Computed values

With DFT (PBEsol), we obtain for Hf$_4$N [Pm-3m, #221] (ε_[001] = -0.75%, uniaxial) a density of electronic states g(E) within roughly 0.2 eV on either side of the Fermi level of 0.843 states/eV per atom, an E(ε) − E(0) of 0.582 meV atom⁻¹ and a uniaxial stress (+ tensile, − compressive) of -1.475 GPa. Calculations on Ta2Pt [P4/nmm] with DFT (PBEsol) yield a density of electronic states g(E) within roughly 0.4 eV on either side of the Fermi level of 0.782 states/eV per atom and a highest Gamma-point phonon wavenumber of the calculated cell of 185.2 cm-1. With HSE06 hybrid DFT, we obtain for Ti2TaNbN4 [I4/mmm] a V/N of 10.0 Å³ per atom. Calculations on MgY$_2$O$_4$ [Cmcm, #63] with vdW-DF-cx yield an E$_{form}$ of -3.44 eV per atom. Calculations on Li$_2$H$_6$S$_3$O [Cm, #8] with r2SCAN meta-GGA (remark: doubtful) yield a hole conductivity effective mass (directional harmonic mean) of 2.245 m_e. With DFT (PBEsol), we obtain for 3C-SiC a κ$_l$,avg (300 K) of 466.9 W m-1 K-1 and a mean phonon thermal conductivity κ$_{ph}$ at 300 K, excluding phonon-isotope scattering of 546.2 W m-1 K-1. In experiments on SiC (F-43m), the thermal conductivity is 5 W/(cm K) (β (cubic, 3C)). Calculations on CsTaOBrCl$_3$ [P1, #1] with DFT (PBEsol) (remark: doubtful) yield a hole conductivity effective mass (directional harmonic mean) of 1.790 m_e. Calculations on RbSc$_2$Cl$_7$ [Cmmm, #65] with vdW-DF3-opt2 yield a calculated E$_g$^dir of 2.458 eV. Calculations on FeCr$_2$S$_4$ [C2/m, #12] ((001) plane strained biaxially by -1.6%) with r2SCAN meta-GGA (remark: without LO-TO splitting) yield a top zone-centre optical mode of 454 cm-1. In experiments on unstrained FeCr2S4 (cubic spinel, Fd-3m), the highest zone-centre phonon is 380 cm⁻¹ (single crystal, FIR reflectivity). With MACE-MPA-0 (machine-learned potential), we obtain for YVOSe$_2$ [C2/m, #12] (under 10 GPa) a minimum optical phonon frequency ω$_{min}$ at the Γ point (imaginary modes negative) of 75.84 cm-1. Calculations on Nb2TaMo4 [R3m] with r2SCAN meta-GGA yield a V/N of 16.5 Å³ per atom. Calculations on ordered Ta$_{0.5}$Nb$_{3.5}$Al$_{0.5}$Ga$_{0.5}$Ge [P1, #1] with DFT (PBEsol) yield a calculated bandgap energy of 0.00 eV. With r2SCAN meta-GGA, we obtain for TaHfSi [Fmmm, #69] (fixed TaNbSi cell) a density of electronic states g(E) within roughly 0.2 eV on either side of the Fermi level of 0.471 states/eV per atom, a direction-averaged Drude plasma frequency of 4.229 eV and a direction-averaged resistivity scaling figure of merit (ρ$_{0λ}$) of 14.16 10⁻¹⁶ Ω m². Calculations on AcAgOSe [P4/nmm, #129] with MS2 yield an E$_{form}$ of -2.08 eV per atom. Calculations on SrMg$_2$PtGe [I4mm, #107] with r2SCAN meta-GGA yield an E$_{form}$ of -0.71 eV per atom. Calculations on Ti2CuAs4 [P-4m2] with HSE06 hybrid DFT (remark: doubtful: it includes the strain energy of another functional's geometry) yield an E$_{form}$ of -0.53 eV per atom.